DFT results

With GGA-PBEsol, we obtain for ZrTi2SrO6 in P4/mmm (at p = 4 GPa) a cell length a of 3.833 Å, a cell length c of 7.604 Å, a mass density of 5.509 g cm⁻³, a ⟨d_NN⟩ of 2.048 Å, a d_min(Sr–first shell) of 2.710 Å and a longest Sr–X distance (X = first-shell neighbor) of 2.843 Å.
With rVV10, we obtain for CdGe2Br6 in P-3m1 a cell length a of 4.054 Å, a cell length c of 18.86 Å, a mass density of 4.557 g cm⁻³ and a ⟨d_NN⟩ of 2.851 Å.
With GGA-PBEsol, we obtain for In2CTe in R3m a cell length a of 3.947 Å, a cell length c of 21.69 Å, a mass density of 6.287 g cm⁻³, a ⟨d_NN⟩ of 2.362 Å, a d_min(In–first shell) of 2.173 Å and a longest In–X distance (X = first-shell neighbor) of 2.304 Å.
With GGA-PBE, we obtain for GaIn2BaNaP4 in P-42m (uniaxial [001] strain of -1.5%) a cell length a of 6.535 Å, a cell length c of 5.998 Å, a mass density of 3.783 g cm⁻³, a ⟨d_NN⟩ of 2.639 Å, a d_min(Na–first shell) of 2.568 Å and a longest Na–X distance (X = first-shell neighbor) of 2.568 Å.
When Al2FeO4 (Fd-3m) is measured, a = 8.14 Å (spinel) and the density is 4.27 g/cm³ (spinel, 298 K). With GGA-PBEsol, we obtain for Al2FeO4 in Fd-3m a cell length a of 8.128 Å, a mass density of 4.299 g cm⁻³, a ⟨d_NN⟩ of 1.927 Å, a d_min(Fe–first shell) of 1.966 Å and a longest Fe–X distance (X = first-shell neighbor) of 1.966 Å.
With GGA-PBE, we obtain for TaVCSi in R3m (uniaxial [0001] strain of -2%) a cell length a of 3.062 Å, a cell length c of 19.09 Å, a mass density of 8.740 g cm⁻³, a ⟨d_NN⟩ of 2.223 Å, a d_min(C–first shell) of 2.036 Å and a longest C–X distance (X = first-shell neighbor) of 2.170 Å.
As measured, HfC (Fm-3m) has a = 4.648 Å (B1) and a density of 12.67 g/cm³ (fcc). With DFT-LDA, we obtain for rock-salt HfC in Fm-3m a cell length a of 4.579 Å, a mass density of 13.18 g cm⁻³, a ⟨d_NN⟩ of 2.289 Å, a d_min(Hf–first shell) of 2.289 Å and a longest Hf–X distance (X = first-shell neighbor) of 2.289 Å.
Measurements on ScLaO3 (perovskite, Pnma) at ambient pressure find a density of 5.786 g/cm³ (from unit-cell volume). Calculations on ScLaO3 in P3m1 (at p = 4.5 GPa) with r2SCAN meta-GGA yield a cell length a of 3.672 Å, a cell length c of 5.746 Å, a mass density of 5.738 g cm⁻³, a ⟨d_NN⟩ of 2.184 Å, a d_min(La–first shell) of 2.324 Å and a longest La–X distance (X = first-shell neighbor) of 2.700 Å.
Calculations on FeTbP2 in P4/nmm with GGA-PBE yield a cell length a of 3.725 Å and a cell length c of 9.500 Å.
Calculations on V2WMoS8 in P-6m2 (-2% uniaxial strain along [1-100]) with PBE+D3(BJ) yield a cell length a of 3.103 Å, a cell length c of 23.73 Å, a mass density of 5.290 g cm⁻³, a ⟨d_NN⟩ of 2.356 Å, a d_min(S–first shell) of 2.325 Å and a longest S–X distance (X = first-shell neighbor) of 2.405 Å.
With GGA-PBE, we obtain for Co3FePrB in P6/mmm a cell length a of 5.155 Å and a cell length c of 6.807 Å.
In the lab, Rh3Hf (Pm-3m) at ambient pressure shows a = 3.912 Å (experimental value quoted from earlier work). Calculations on Rh3Hf in Pm-3m (at p = 5 GPa) with GGA-PBEsol yield a cell length a of 3.864 Å, a mass density of 14.03 g cm⁻³, a ⟨d_NN⟩ of 2.732 Å, a d_min(Rh–first shell) of 2.732 Å, a longest Rh–X distance (X = first-shell neighbor) of 2.732 Å and a relative change in volume ΔV/V_0 of -1.907 %.
Calculations on VNiSi in F-43m with GGA-PBEsol yield a cell length a of 5.420 Å, a mass density of 5.745 g cm⁻³, a ⟨d_NN⟩ of 2.347 Å, a d_min(V–first shell) of 2.347 Å and a longest V–X distance (X = first-shell neighbor) of 2.347 Å.
Calculations on Co9Fe in Amm2 (uniaxial [010] strain of -2%) with GGA-PBE yield a cell length a of 4.074 Å, a lattice constant b of 2.447 Å, a cell length c of 21.81 Å, a mass density of 8.954 g cm⁻³, a ⟨d_NN⟩ of 2.447 Å and a d_min(Fe–first shell) of 2.447 Å.
Calculations on Al2Ga2SbPAs2 in Aem2 (biaxially strained by -1.5% in the (010) plane) with r2SCAN meta-GGA yield a cell length a of 7.999 Å, a lattice constant b of 8.196 Å, a cell length c of 11.29 Å, a mass density of 4.451 g cm⁻³, a ⟨d_NN⟩ of 2.425 Å and a d_min(Ga–first shell) of 2.417 Å.
With rev-vdW-DF2, we obtain for Sn4Si4C5Ge3 in P3m1 (+2.4% biaxial strain in the (0001) plane) a cell length a of 3.530 Å, a cell length c of 26.80 Å, a mass density of 4.969 g cm⁻³, a ⟨d_NN⟩ of 2.119 Å, a d_min(Sn–first shell) of 2.157 Å and a longest Sn–X distance (X = first-shell neighbor) of 2.383 Å.
Measurements on In2Ge2O7 (C2/m) find a = 6.647, b = 8.773, c = 4.918 Å (300 K, X-ray diffraction, on the paper's own axes). With GGA-PBE, we obtain for thortveitite-type In2Ge2O7 (biaxially strained by +1.2% in the (010) plane) a cell length a of 6.846 Å, a lattice constant b of 8.841 Å, a cell length c of 5.069 Å, a mass density of 5.398 g cm⁻³, a ⟨d_NN⟩ of 1.841 Å and a d_min(Ge–first shell) of 1.749 Å.
Calculations on K2OsCl4Br2 in Imm2 (at 0.5 GPa) with GGA-PBEsol yield a cell length a of 6.981 Å, a lattice constant b of 9.686 Å, a cell length c of 6.931 Å, a mass density of 4.039 g cm⁻³, a ⟨d_NN⟩ of 2.605 Å and a d_min(Os–first shell) of 2.320 Å.
Calculations on Au3RbO2 in P-3m1 with GGA-PBE yield a cell length a of 6.147 Å, a cell length c of 4.938 Å, a mass density of 7.278 g cm⁻³ and a ⟨d_NN⟩ of 2.341 Å.
With GGA-PBEsol, we obtain for InSc3N4 in I4/mmm (biaxially strained by -1% in the (001) plane) a cell length a of 4.466 Å, a cell length c of 9.121 Å, a mass density of 5.582 g cm⁻³, a ⟨d_NN⟩ of 2.215 Å, a d_min(N–first shell) of 2.185 Å and a longest N–X distance (X = first-shell neighbor) of 2.376 Å.
With GGA-PBEsol, we obtain for Al3GaN4 in Cm (biaxially strained by -1.5% in the (001) plane) a cell length a of 11.28 Å, a lattice constant b of 3.083 Å, a cell length c of 5.441 Å, a mass density of 4.093 g cm⁻³, a ⟨d_NN⟩ of 1.884 Å and a d_min(Al–first shell) of 1.872 Å.
With GGA-PBEsol, we obtain for BiRuO3 in R3c a cell length a of 5.734 Å, a cell length c of 12.41 Å, a mass density of 10.09 g cm⁻³, a ⟨d_NN⟩ of 2.098 Å, a d_min(Ru–first shell) of 2.033 Å and a longest Ru–X distance (X = first-shell neighbor) of 2.051 Å.
Calculations on NbTa2N3 in P-6 with GGA-PBE yield a cell length a of 5.235 Å, a cell length c of 2.922 Å, a mass density of 11.90 g cm⁻³, a ⟨d_NN⟩ of 2.090 Å, a d_min(Ta–first shell) of 2.046 Å and a longest Ta–X distance (X = first-shell neighbor) of 2.169 Å.
With PBE+U, we obtain for Ni3MnAg4O8 in R-3m a cell length a of 6.015 Å and a cell length c of 17.17 Å.
Measurements on unstrained SiC (α, P63mc) find a density of 3.2 g/cm³ (ceramic, sintered). With rev-vdW-DF2, we obtain for SiC in P-6m2 (biaxially strained by +1.2% in the (0001) plane) a cell length a of 3.134 Å, a cell length c of 6.626 Å, a mass density of 2.362 g cm⁻³, a ⟨d_NN⟩ of 1.810 Å, a d_min(C–first shell) of 1.810 Å and a longest C–X distance (X = first-shell neighbor) of 1.810 Å.
Experimentally, unstrained ZrO2 (phase not stated) has a density of 5.8 g/cm³ (fused material). Calculations on rutile-type ZrO2 in P42/mnm (+1% biaxial strain in the (001) plane) with GGA-PBEsol yield a cell length a of 4.902 Å, a cell length c of 3.223 Å, a mass density of 5.284 g cm⁻³, a ⟨d_NN⟩ of 2.101 Å, a d_min(O–first shell) of 2.101 Å and a longest O–X distance (X = first-shell neighbor) of 2.118 Å.
With PBE+U, we obtain for Ni3SeO6 in P21/c a cell length a of 5.044 Å, a lattice constant b of 5.216 Å, a cell length c of 9.007 Å and a lattice angle β of the conventional cell of 123.1 degrees.
When unstrained GaCuS2 (chalcopyrite, I-42d) is measured, the density is 4.35 g/cm³. With GGA-PBE, we obtain for GaCuS2 in P3m1 (biaxially strained by -4.5% in the (0001) plane) a cell length a of 3.645 Å, a cell length c of 6.433 Å, a mass density of 4.429 g cm⁻³, a ⟨d_NN⟩ of 2.249 Å, a d_min(Cu–first shell) of 2.252 Å and a longest Cu–X distance (X = first-shell neighbor) of 2.286 Å.
With PBE+D3(BJ), we obtain for Zr2Cd2P3Cl3 in C2/m (uniaxial [001] strain of +3%) a cell length a of 17.48 Å, a lattice constant b of 3.722 Å, a cell length c of 6.965 Å, a mass density of 4.469 g cm⁻³, a ⟨d_NN⟩ of 2.584 Å and a d_min(P–first shell) of 2.487 Å.
With GGA-PBEsol, we obtain for GaAlSe3 in Cm a cell length a of 16.17 Å, a lattice constant b of 3.801 Å, a cell length c of 7.372 Å, a mass density of 5.021 g cm⁻³, a ⟨d_NN⟩ of 2.440 Å and a lattice angle β of the conventional cell of 103.0 degrees.
With GGA-PBE, we obtain for LaLuAl2O6 in P4/mmm (at 1.5 GPa) a cell length a of 3.732 Å, a cell length c of 7.459 Å, a mass density of 7.414 g cm⁻³, a ⟨d_NN⟩ of 2.005 Å, a d_min(Lu–first shell) of 2.588 Å and a longest Lu–X distance (X = first-shell neighbor) of 2.639 Å.
With GGA-PBE, we obtain for Bi2NiRb2 in Cmcm a cell length a of 7.706 Å, a lattice constant b of 14.79 Å and a cell length c of 6.525 Å.